Computed values

When Cu2CoSiS4 (space group Pc) is calculated with PBEsol (remark: not the ground state), the volume is 17.0 Å^3/atom. Experimentally, Cu2CoSiS4 (I-42m) has a volume of 17.87 Å³/atom (diffraction).

We ran r2SCAN on LuSc₂InN (space group P4/mmm) and found that its ab-plane electron-phonon resistivity at 300 K is 22.86 μΩ·cm, its phonon-induced electrical resistivity in the c direction at 300 K is 22.76 μΩ·cm, its electron-phonon interaction constant lambda is 0.187 and its electron mean free path at 300 K is 9.435 nm.

We ran HISS on PtZnSi4N4 (space group P42/mcm) and found that its calculated minimum direct band gap is 2.863 eV, its hole eff. mass (directional harmonic avg.) is 1.811 m0, its second-order elastic constant C11 is 42.88 GPa, its second-order elastic constant C12 is 41.14 GPa, its second-order elastic constant C13 is 50.33 GPa and its second-order elastic constant C33 is 75.00 GPa.

When AgCaAsO₄ (space group I4̄) is calculated with PBEsol+D3 (remark: doubtful: it includes the strain energy of another functional's geometry), the enthalpy of formation is -1.54 eV/atom.

When CaGeAs2O8 (space group C2/m) is calculated with r2SCAN+D3(BJ), the electron effective mass is 0.45 m0.

We ran r2SCAN on Co2AlGe2 (space group P-3m1) and found that its calculated E_gap is 0.00 eV.

When Hg₅Se₂Te₃ (space group R3m) is calculated with optB88-vdW, the enthalpy of formation is -0.07 eV/atom.

When BaCdGa (space group P6₃/mmc) is calculated with r2SCAN, the volume is 30.7 Å^3/atom.

When CuV₂O₆ (space group P1̄) is calculated with r2SCAN+rVV10, the magnetic moment is 0.11 μB per atom.

We ran r2SCAN on CrLi₈ (space group I4/mmm) and found that its crystal density is 1.002 g cm⁻³, its mean nearest-neighbour distance is 2.966 Å, its length of lattice vector a is 9.131 Å, its c is 4.276 Å and its mean Li-site bond distance (CN = 12) is 3.044 Å.

We ran PBEsol on MgNb₂Rh₃ (space group P4/mmm) and found that its K0 is 179 GPa.

We ran rev-vdW-DF2 on Li₂InGaSe₄ (space group I4̄) (uniaxial strain ∥ [001]: +3%) and found that its calculated minimum direct band gap is 1.713 eV.

We ran PBEsol on Sc₂GeSb (space group R3̄m) (in the unit cell of Sc₂SnSb) and found that its near-Fermi-level density of states (DOS, window half-width ≈ 0.2 eV) is 0.582 states/eV per atom and its average band velocity magnitude at EF is 4.830 10⁵ m/s.

We ran PBEsol on AgZnInTe₂Se (space group P1) and found that its volume is 29.2 Å^3/atom.

We ran PBEsol on CsKCdS₂ (space group P3m1) (remark: doubtful) and found that its average high-frequency dielectric constant is 5.168 and its directionally averaged long-wavelength refractive index is 2.273.

When ZrCuSiP (space group P4/nmm) is calculated with r2SCAN+rVV10, the near-Fermi-level density of states (DOS, window half-width ≈ 0.2 eV) is 0.156 states/eV per atom.

When Zr2Ta2CoIrSi4 (space group C222) is calculated with MACE-MPA-0 (machine-learned potential), the enthalpy of formation is -0.57 eV/atom.

We ran r2SCAN+rVV10 on r-BN (space group R3m) (uniaxial strain ∥ [112̄0]: +1.5%) and found that its calculated minimum direct band gap is 5.315 eV. Experiment gives BN (hexagonal layered, P63/mmc) a smallest direct gap of 6.36 eV (film, 300 K, photocurrent excitation spectroscopy).

When B₄N₃P (space group Cm) is calculated with LDA (remark: doubtful: it includes the strain energy of another functional's geometry), the enthalpy of formation is -0.87 eV/atom.

We ran B3LYP on NS₂ (space group Im3̄) and found that its calculated minimum direct band gap is 1.364 eV.

When BeTe (space group F-43m) is calculated with PET-MAD-S 1.6 (machine-learned potential), the enthalpy of formation is -0.47 eV/atom.

We ran HSE06 on ScAl₄P₅ (space group I4̄) and found that its frequency of the lowest Γ-point optical mode (negative values denote imaginary frequencies) is 138.1 cm^-1.

We ran MS1 on CaZrSe2 (space group P63/mmc) and found that its volume is 23.0 Å^3/atom.

When NbTaAl₂ (space group Cmmm) is calculated with r2SCAN (remark: without LO-TO splitting), the highest Γ-point phonon frequency is 335 cm^-1.